Computed values

With EAM (force field), we obtain for cubic Fe4MgZr (space group F-43m) a bulk modulus B of 186 GPa.

With DFT-PBEsol, we obtain for CaTe (space group F-43m) (at 1.5 GPa) a computed Eg of 2.93 eV. Experiment gives CaTe (Fm-3m) at ambient pressure an optical gap of 4.1 eV.

Calculations on tetragonal ordered In0.5Ga0.125Al0.375P (space group I-4m2) with DFT-PBEsol yield an elastic stiffness coefficient c13 of 58.95 GPa, an elastic stiffness coefficient c33 of 108.8 GPa, an elastic stiffness coefficient c44 of 50.30 GPa, a Poisson's ratio (Voigt–Reuss–Hill average) of 0.283, a hardness (Vickers, empirical estimate) of 5.820 GPa and an aggregate compressional wave velocity VP of 5.706 km/s.

Calculations on monoclinic Br2HfSe2 (space group C2/m) with BEEF-vdW yield a lowest zone-center optical phonon frequency (negative if imaginary) of 50.10 cm-1.

Calculations on monoclinic AgAl2Zn4 (space group C2/m) with DFT-PBEsol yield a bulk modulus B of 82 GPa.

Calculations on rhombohedral Ag2Cu3Ge (space group R-3m) with DFT-PBEsol yield a volume per atom of 13.8 Å3/atom.

Calculations on cubic BiK2Na (space group F-43m) (at the lattice parameters of K2NaSb) with HSEsol yield a computed Eg of 0.66 eV.

Calculations on tetragonal CuPdSn4 (space group P4/mmm) with WC yield a D(E) averaged from about 0.4 eV below to about 0.4 eV above EF of 0.417 states/eV per atom.

Calculations on monoclinic ordered Rb0.5K0.5SbF4 (space group C2) with PET-MAD-S 1.6 (machine-learned potential) yield a volume per atom of 18.5 Å3/atom.

Calculations on tetragonal barium dioxide (under biaxial strain of -4.5% in the (110) plane) with evGW0@r²SCAN yield a computed Eg of 4.09 eV.

Calculations on monoclinic Cu2MgO3SeSi (space group Cm) with DFT-r2SCAN yield a ΔEf of -1.58 eV/atom.

Calculations on rock-salt indium monoarsenide (space group Fm-3m) (uniaxial [110] strain of -4.5%, laterally clamped) with HISS yield a lowest zone-center optical phonon frequency (negative if imaginary) of 89.49 cm-1.

With DFT-HSE06, we obtain for dinickel orthosilicate spinel ((111) plane strained biaxially by +3%, remaining dimensions unchanged) a lowest zone-center optical phonon frequency (negative if imaginary) of 143.9 cm-1.

With DFT-PBEsol, we obtain for trigonal BCTi2 (space group P-3m1) (remark: without LO-TO splitting) a highest Γ-point phonon frequency of 697 cm-1.

With BLYP, we obtain for hexagonal AuBaCu (space group P-6m2) an elastic stiffness coefficient c13 of 32.86 GPa, an elastic stiffness coefficient c33 of 66.13 GPa, an elastic stiffness coefficient c44 of 21.91 GPa, a Poisson's ratio (Voigt–Reuss–Hill average) of 0.323, an aggregate compressional wave velocity VP of 3.139 km/s and a transverse wave speed cT in a polycrystalline solid of 1.606 km/s.

Calculations on orthorhombic AlGa5N6 (space group C222) with DFT-HSE06 yield a volume per atom of 11.2 Å3/atom.